Computed values

CsPdO6I in P312 by r2SCAN (remark: doubtful) => hole mass (harmonic mean over directions) 4.114 m_e
Hf3ScTa4Ga4 in I4mm by PBEsol => formation energy -0.36 eV/atom
Ti4RuCu in P4/mmm, on the lattice of Ti4RuAg by r2SCAN => resistivity at 300 K 22.8 μΩ cm
CrPtPdCu in F222 by r2SCAN => magnetic moment 0.77 μB/atom
cesium hydrogen sulfide in I4/m by r2SCAN => lattice constant a 8.290 Å, lattice constant c 9.176 Å, density 3.496 g/cm³, mean distance to the nearest neighbour 1.981 Å [observed: a = 8.202, c = 9.024 Å (powder diffraction)]
CdHg5S2Se4 in P1 by PBEsol => volume 27.5 Å³/atom
Cs3NbO2S2 in Imm2 by r2SCAN (remark: without LO-TO splitting) => highest zone-center phonon 826 cm-1
Zn4Si3GeN8 in P1, under 3 GPa pressure by PBEsol => calculated band gap 3.15 eV